With PBEsol, we obtain for PtNiB2 [Pmn2_1] (on the lattice of CoNiB2) an intrinsic resistivity at 300 K of 21.6 micro-ohm cm.
Calculations on CuPdP [F-43m] with r2SCAN yield an intrinsic resistivity at 300 K of 17.3 micro-ohm cm.
When RuAl (Pm-3m) is measured, the resistivity is 14.3 μΩ cm (polycrystal, 300 K, van der Pauw). With r2SCAN, we obtain for RuAl [P2_13] an intrinsic resistivity at 300 K of 56.8 micro-ohm cm.
Calculations on TaNbGe [I4mm] with PBEsol yield an intrinsic resistivity at 300 K of 22.7 micro-ohm cm.
Calculations on TiNbCN [Pmma] with PBEsol yield an intrinsic resistivity at 300 K of 28.5 micro-ohm cm.
Calculations on Zr3CuGa5 [P-62m] with PBEsol yield an intrinsic resistivity at 300 K of 113.5 micro-ohm cm.
Calculations on W2CoRh [Pmm2] with PBEsol yield an intrinsic resistivity at 300 K of 14.0 micro-ohm cm.
With r2SCAN, we obtain for Sc2CuSi2 [P4/mbm] an intrinsic resistivity at 300 K of 34.5 micro-ohm cm.
Calculations on B2 LuZn [Pm-3m] with r2SCAN yield an intrinsic resistivity at 300 K of 19.8 micro-ohm cm.
With PBEsol, we obtain for ordered Zr0.25Ti0.75Si0.5Ge0.5 [Pm] an intrinsic resistivity at 300 K of 19.9 micro-ohm cm.
With PBEsol, we obtain for Ti2SnN [R3m] an intrinsic resistivity at 300 K of 21.2 micro-ohm cm.
Calculations on MgTiNi2 [Fm-3m] with PBEsol (remark: doubtful: two programs disagree under PBEsol) yield an intrinsic resistivity at 300 K of 18.2 micro-ohm cm.
Calculations on NiAu7 [Fm-3m] with r2SCAN yield an intrinsic resistivity at 300 K of 4.9 micro-ohm cm.
Calculations on Nb2MoIr [Fm-3m] with PBEsol yield an intrinsic resistivity at 300 K of 55.4 micro-ohm cm.
Calculations on BaCaCuAg [Amm2] (on the lattice of BaCaAuAg) with r2SCAN yield an intrinsic resistivity at 300 K of 29.1 micro-ohm cm.
Calculations on Ti2W [P-3m1] with PBEsol yield an intrinsic resistivity at 300 K of 39.7 micro-ohm cm.